First-principles data

Calculations on a (100)-oriented surface of SrCu₂S₂ in I4/mmm (11.2 Å thick film) with DFT (PBEsol) yield an ionization energy of 3.83 eV.

With SevenNet-0 (machine-learned potential), we obtain for SrAuBi in P63/mmc a volume of 31.0 Å³/atom. Experimentally, SrAuBi (P63/mmc) has a volume of 28.80 Å³/atom (diffraction).

With DFT (PBE), we obtain for Sb incorporated on the Si sublattice (Sb_Si) in Co₂ZrSi₂ in I4/mmm (site fraction 1/10) (remark: doubtful: it includes the strain energy of another functional's geometry) a substitution energy of 2.12 eV.

With DFT (PBEsol), we obtain for Sr₃TaNb₂O₉ in P3̄m1 an energy of formation of -2.95 eV/atom.